DFT results

GW (G0W0@r2SCAN) predicts that LuInO3 in P6_3cm (start: r²SCAN) has a computed E_g of 3.76 eV. r2SCAN+rVV10 predicts that Hf4C3N in R-3m has a rigidity modulus of 205 GPa and a modulus of elasticity of 486 GPa. r2SCAN+U gives Ni2SiO4 in Pnma an atomic volume of 10.2 Å3/atom. Experimentally, it has a volume of 10.10 Å³/atom (298 K, diffraction). G0W0@HSE06 predicts that Ba2AgInO4 in P4/mmm (start: HSE06) has a minimum direct G0W0 band gap (HSE06 starting point) of 3.99 eV and a G0W0 offset of the lowest direct gap above the band gap (HSE06 starting point) of 0.62 eV.